* GeSiC2 (R3m, no. 160), +2.4% biaxial (0001) strain at constant perpendicular cell length: PET-MAD-S 1.6 (machine-learned potential) energy relative to the unstrained cell 17.84 meV/atom, mean in-plane stress, positive in tension 9.836 GPa
* CuZn (Pm-3m, no. 221), same cell size and shape as AuZn: GGA-PBEsol mean distance to the nearest neighbour 2.709 Å, mean distance from the Cu site to its 8 nearest neighbours 2.709 Å
* rutile ruthenium dioxide: PET-OMat-S (machine-learned potential) volume 11 Å³ per atom; vs lab value: volume = 10.46 Å³/atom (diffraction)
* TiHfCN (P4/mmm, no. 123): GGA-PBEsol lattice constant a 3.111 Å, lattice constant c 4.453 Å, density 9.727 g/cm³, mean distance to the nearest neighbour 2.200 Å
* PbTiO3 (P4mm): GGA-PBE (remark: doubtful: it relaxed to a cell whose proportions differ from the given one's by over 8%) hole mass (harmonic mean over directions) 0.595 m_e
* B1 zirconium carbide: LDA (remark: without LO-TO splitting) highest zone-center phonon 449 cm⁻¹; vs lab value: zone-centre TO phonon = 434 cm⁻¹ (zone-centre optical mode, TO and LO not distinguished)
* MgCNi3 (Pm-3m), +1% biaxial strain in the (001) plane: PET-MAD-S 1.6 (machine-learned potential) volume 11 Å³ per atom
* SiTaC2 (R-3m, no. 166): GGA-PBE density of states within about 0.2 eV of the Fermi level 0.264 states/eV per atom, mean Fermi velocity 6.557 10⁵ m/s
* TiNiGe half-Heusler, at p = 6 GPa: AM05 volume 14 Å³ per atom
* Hf2SiGeS2 (P-4m2, no. 115): GGA-PBEsol calculated band gap 0.0 eV
* OsO2 (P42/mnm), +1% biaxial strain in the (001) plane: GGA-PBEsol strain normal to the (001) plane -0.682 %
* Zr3ScRu4 (Im-3m): GGA-PBEsol density 9.027 g/cm³, mean distance to the nearest neighbour 2.785 Å, lattice constant a 6.431 Å, mean distance from Zr to its 8 nearest neighbours 2.785 Å, mean distance from Sc to its 8 nearest neighbours 2.785 Å
* TiTaCN (P3m1): GGA-PBEsol formation energy -1.1 eV per atom
* Li (Fm-3m): GGA-PBEsol electron-phonon coupling constant λ 0.380, electrons' mean free path at 300 K 10.54 nm; vs lab value: Li (phase not stated): electron–phonon coupling constant = 0.41 (empirical, from tunnelling, Tc and specific heat)
* magnesium oxide (MgO), (001) plane strained biaxially by -1.5%: vdW-DF-cx calculated smallest direct gap 4.629 eV; vs lab value: unstrained MgO (Fm-3m): band gap = 7.6 eV
* rock-salt potassium iodide: HSE06@PBE calculated smallest direct gap 4.910 eV; vs lab value: optical gap = 5.8 eV (lowest absorption peak)
* C40 vanadium disilicide (P6_222, no. 180): PET-OMAD-S (machine-learned potential) (remark: without LO-TO splitting) highest zone-center phonon 423 cm⁻¹
* C15 RbBi2: PET-OMAD-S (machine-learned potential) longitudinal speed of sound in a polycrystal 2.456 km/s, transverse speed of sound in a polycrystal 1.262 km/s, elastic Debye temperature 127.5 K; vs lab value: Debye temperature = 127 K (single crystal, calorimetric, low-temperature specific heat)
* ScIn3N4 (P3m1, no. 156): HSE calculated band gap 1.6 eV
* zinc-blende boron phosphide (F-43m, no. 216), -1% [111] uniaxial strain: PET-OMAD-S (machine-learned potential) energy relative to the unstrained cell 1.342 meV/atom, uniaxial stress, positive in tension -3.676 GPa
* wurtzite indium antimonide, optimized starting from the Cmc2_1 phase: GGA-PBEsol transverse speed of sound in a polycrystal 1.881 km/s, elastic Debye temperature 191.8 K; vs lab value: InSb (F-43m): transverse speed of sound = 1.91 km/s (293 K); InSb (zincblende, F-43m): Debye temperature = 205 K (from elastic constants, referred to 0 K)
* rock-salt lead sulfide, +3% biaxial (111) strain at constant perpendicular cell length: r²SCAN energy relative to the unstrained cell 17.85 meV/atom, mean in-plane stress, positive in tension 3.429 GPa
* YAgSb2 (P4/nmm, no. 129): PET-OMAD-S (machine-learned potential) volume 23 Å³ per atom
* TaTiW2 (P4/mmm, no. 123): GGA-PBEsol density of states within about 0.2 eV of the Fermi level 1.193 states/eV per atom, mean Fermi velocity 4.912 10⁵ m/s, shear modulus (Hill average) 66.41 GPa, Young's modulus (Hill average) 182.0 GPa, elastic constant C11 324.4 GPa, elastic constant C12 181.4 GPa